C3H6KO7P (P212121): theory against experiment

Volume: calculated: r²SCAN+rVV10 10.64 Å³/atom | expt.: 11.18 Å³/atom (297 K, diffraction)